[DFT-PBE] Cd6S3Te2Se in P31m, No. 157: lowest optical phonon at the zone centre (negative if imaginary) = 34.95 cm⁻¹
[DFT-PBEsol] NaSi2N3 in Cmc2_1, No. 36, -0.8% uniaxial strain along [010]: longest distance from Si to its first shell of neighbours = 1.766 Å, mean transverse strain = 0.186 %
[DFT-PBE] hcp copper, +3% uniaxial strain along [11-20], other dimensions held: lowest optical phonon at the zone centre (negative if imaginary) = 101.2 cm⁻¹
[DFT-r2SCAN] ThCu2 in P6/mmm: energy of formation = -0.19 eV/atom
[HSEsol] copper strontium tin selenide in Ama2, No. 40: calculated smallest direct gap = 1.238 eV
[CHGNet 0.3.0 (machine-learned potential)] Fe2SbO5 in I4_1/amd, No. 141: volume = 14.1 Å³/atom
[PBE0@PBE] ZnCd3Te2Se2 in Cmm2, No. 35, +1% biaxial strain in the (010) plane, other dimensions held: calculated band gap = 1.88 eV
[HSE06@PBE] MoWTe4 in P-3m1, No. 164, +0.75% biaxial strain in the (0001) plane: calculated smallest direct gap = 1.385 eV
[PET-OMat-S (machine-learned potential)] MgCr4O8 in F-43m, -0.5% biaxial strain in the (001) plane: energy relative to the unstrained cell = 0.231 meV/atom, mean in-plane stress, positive in tension = -0.647 GPa
[DFT-HSE06] ZnMgO2 in P-6m2, No. 187: calculated smallest direct gap = 3.662 eV; vs experiment: ZnMgO2 (alloy, P63mc): band gap 4.5 eV (film)
[DFT-PBE] NiFe2 in I4/mmm, No. 139, at 4.5 GPa: density of states within about 0.2 eV of the Fermi level = 0.792 states/eV per atom, mean Fermi velocity = 3.633 10⁵ m/s, spin polarisation near the Fermi level = -28.92 %, largest spin moment on one atom = 2.482 μB
[r2SCAN+D4] GaIn3N4 in P3m1, No. 156: calculated smallest direct gap = 0.299 eV